Q: What does WC give for Cu?
A: The cell volume per atom is 11.2 Å^3/atom.
Experiment gives Cu (Fm-3m) a volume of 11.58 Å³/atom (diffraction).

Q: What does DFT (LDA) give for rhombohedral ordered Ga0.5Al0.5P (space group R3m, No. 160) (biaxial ε∥ = -2.4%, (0001) plane)?
A: The cell volume per atom is 19.2 Å^3/atom.

Q: What does DFT (PBE) give for Cu2ZnGeTe4 (space group I-42m) (+2% biaxial strain in the (100) plane)?
A: The cell volume per atom is 28.6 Å^3/atom.

Q: What does GFN1-xTB (tight binding) give for tetragonal ordered Ge0.25Sn0.75 (space group P-4m2, No. 115)?
A: The cell volume per atom is 31.1 Å^3/atom.

Task: estimate the DFT (PBE) result for hexagonal LaCo3Si2 (space group P6/mmm, No. 191).
Answer: cell volume per atom 14.6 Å^3/atom

Q: What does SevenNet-0 (machine-learned potential) give for tetragonal ordered Sc0.75Ga0.25N (space group P4/mmm, No. 123)?
A: The cell volume per atom is 11.0 Å^3/atom.

Q: What does PBE+D3(BJ) give for hexagonal SbNbBi2I2 (space group P-6m2, No. 187)?
A: The cell volume per atom is 28.4 Å^3/atom.

Task: estimate the PET-OMAD-S (machine-learned potential) result for orthorhombic W2ReO9 (space group Cmmm, No. 65).
Answer: cell volume per atom 14.9 Å^3/atom

Q: What does DFT (LDA) give for trigonal Hf5NbN6 (space group P-3m1, No. 164) (biaxial ε∥ = -1%, (0001) plane)?
A: The cell volume per atom is 10.9 Å^3/atom.

Q: What does DFT (PBE) give for tetragonal HfZr2TiS8 (space group P-42m, No. 111)?
A: The cell volume per atom is 20.1 Å^3/atom.

Task: estimate the CHGNet 0.3.0 (machine-learned potential) result for tetragonal In2GaScN4 (space group I-4, No. 82) (biaxial ε∥ = +1.6%, (100) plane).
Answer: cell volume per atom 14.7 Å^3/atom

Q: What does PET-MAD-S 1.6 (machine-learned potential) give for trigonal Mo3IrCuAl3 (space group P3m1, No. 156) (biaxial ε∥ = -1%, (0001) plane)?
A: The cell volume per atom is 15.4 Å^3/atom.

Q: What does GFN1-xTB (tight binding) give for hexagonal V2N (uniaxial [11-20] strain of +0.5%)?
A: The cell volume per atom is 10.4 Å^3/atom.

Q: What does PET-MAD-S 1.6 (machine-learned potential) give for cubic RuCuAl (space group F-43m, No. 216) (biaxial ε∥ = -1.5%, (111) plane)?
A: The cell volume per atom is 14.8 Å^3/atom.

Q: What does DFT (PBE) give for Y3CoSi3 (space group C2/m)?
A: The cell volume per atom is 19.7 Å^3/atom.

Task: estimate the PET-OMat-S (machine-learned potential) result for monoclinic Ti3VSi4 (space group Pm, No. 6) (under an applied pressure of 5 GPa).
Answer: cell volume per atom 14.0 Å^3/atom

Q: What does rev-vdW-DF2 give for P4S5 (space group P21/m) (at 2 GPa)?
A: The cell volume per atom is 20.4 Å^3/atom.
In experiments on P4S5 (P21/m) at ambient pressure, the volume is 23.20 Å³/atom (diffraction).

Task: estimate the SevenNet-0 (machine-learned potential) result for cubic InBi (space group Fm-3m, No. 225).
Answer: cell volume per atom 31.6 Å^3/atom
When InBi (P4/nmm) is measured, the volume is 29.88 Å³/atom (diffraction).

Task: estimate the DFT (PBEsol) result for cubic FeSi (space group Pm-3m, No. 221).
Answer: cell volume per atom 10.2 Å^3/atom

Q: What does DFT (PBE) give for Dy4Fe3C6 (space group R-3m)?
A: The cell volume per atom is 14.3 Å^3/atom.

Task: estimate the DFT (r2SCAN) result for TiWO5 (space group I4mm) (at 4 GPa).
Answer: cell volume per atom 16.9 Å^3/atom

Task: estimate the DFT (PBEsol) result for trigonal BaInAs (space group P3m1, No. 156).
Answer: cell volume per atom 31.9 Å^3/atom

Task: estimate the PET-MAD-S 1.6+D3(BJ) (machine-learned potential) result for rhombohedral KNbS3 (space group R3m, No. 160) (uniaxial [0001] strain of +0.75%).
Answer: cell volume per atom 23.4 Å^3/atom

Task: estimate the DFT (r2SCAN) result for Na2BiSbO6 (space group R3) (+0.5% biaxial strain in the (0001) plane).
Answer: cell volume per atom 13.7 Å^3/atom